{"compound": "ε-Ti2N", "system": "-2.4% biaxial strain in the (100) plane", "observed": "unstrained Ti2N (P42/mnm): volume = 12.37 Å³/atom (diffraction)", "method": "PET-OMAD-S (machine-learned potential)", "V/N [Å^3/atom]": 11.8}
{"compound": "HfSmSi", "space_group": "I4/mmm", "method": "PBEsol", "calculated density [g/cm^3]": 8.697, "⟨dNN⟩ [Å]": 2.897, "lattice parameter along the a axis [Å]": 4.139, "lattice constant c [Å]": 15.91, "⟨d⟩ from the Hf site to its 8 NNs [Å]": 2.866}
{"compound": "infinite-layer NiLaO2", "system": "at 10 GPa", "method": "PBEsol+DMFT", "largest persistent d-electron local moment in the paramagnet [μB]": 0.752, "maximum equal-time d-shell moment [μB]": 1.080, "m*/m_band": 9.768}
{"compound": "chalcopyrite GaCuS2", "space_group": "I-42d", "observed": "a = 5.351, c = 10.478 Å (chalcopyrite, single crystal, 293 K, single-crystal X-ray diffraction), density = 4.35 g/cm³ (gallite, calculated from X-ray cell)", "method": "HSE06", "lattice parameter along the a axis [Å]": 5.360, "lattice constant c [Å]": 10.52, "calculated density [g/cm^3]": 4.338, "⟨dNN⟩ [Å]": 2.298, "shortest Cu nearest-neighbour distance [Å]": 2.324, "longest Cu bond length in the first coordination shell [Å]": 2.324}